r2SCAN+rVV10, from the Fermi surface gives PdTe2 (P-3m1) a mean intraband plasma frequency of 5.54 eV. In the lab, PdTe2 (P-3m1) shows a plasma energy of 4.5 eV (roughly, in the basal plane, at a low temperature, from the optical conductivity's spectral weight, on a single crystal).

r2SCAN+D4 gives Ge(NH3)Br2 (Cm) a calculated band gap E_g of 3.09 eV.

DFT-r2SCAN predicts that AlIn₃Pt₂ (Pn3̄m) has a cell volume per atom of 20.8 A^3/atom.

DFT-r2SCAN predicts that ZnCa (Pm3̄m) has an energy above the lowest-energy combination of other phases of 23 meV/atom.

r2SCAN+rVV10 gives La₅B₂N₆ (C2/m) a degree of current spin polarization (negative when minority-spin dominated) of 0.0 %, a √⟨v_F²⟩ of 4.90 10⁵ m/s, a smallest principal value of the plasma frequency tensor of 1.15 eV, a resistivity scaling figure of merit ρ_0 × λ of 64.9 10⁻¹⁶ Ω m², a resistivity × electron MFP, best axis of 35.3 10⁻¹⁶ Ω m² and a worst-axis ρλ product of 170.3 10⁻¹⁶ Ω m².

DFT-r2SCAN predicts that NpNa₅O₆ (C2/m) has an ion-clamped dielectric constant of 3.21, a min. optical phonon freq. of 59 cm-1, a highest zone-centre phonon wavenumber with the longitudinal-optical (LO) correction of 685 cm-1 and a vibrational frequency of sodium moving in phase with its own copies of 220 cm-1.

DFT-r2SCAN gives BiCa₄SbO (I4mm) a magnetization M of 0.00 Bohr magnetons per atom.

DFT-HSE06 gives Dy3CuGeSe7 (P63) (remark: 4f levels left out) a calculated min. direct gap of 2.04 eV.

DFT-r2SCAN gives Mo₁₁V (Immm) (wavelength: 633, thickness: 10) a chroma in the L*a*b* color space of 0.00, a solar absorptivity of a planar surface of 34 %, a visible light transmittance of a 10 nm thick film of 14 % and a hyperbolic bandwidth of 0.00 eV.

DFT-r2SCAN gives ScAcO₃ (Pnma) (remark: without LO-TO splitting) an ω_max(Γ) of 682 cm-1.

a learned potential, quasi-harmonic to first order, on a structure that the potential relaxed and DFT didn't gives In₇Pt₃ (Im3̄m) a linear thermal expansion coefficient α_c at room temperature calculated with a machine learning interatomic potential of 10.7 ×10⁻⁶ K⁻¹.

harmonic phonons in HSE06 (as a correction to r2SCAN's) predicts that LiCa2NpO6 (P21/c) (element: Np) has a lowest HSE06 optical phonon frequency at Γ (negative if imaginary) of -33 cm-1, a highest Γ-point phonon frequency without LO-TO splitting (HSE06) of 762 cm-1, a lowest phonon frequency at cell-doubling wavevectors (HSE06, negative if imaginary) of -77 cm-1, a HSE06 most negative phonon frequency (0 if no imaginary modes) of -77 cm-1 and a HSE06 maximum phonon frequency ω_max of 765 cm-1.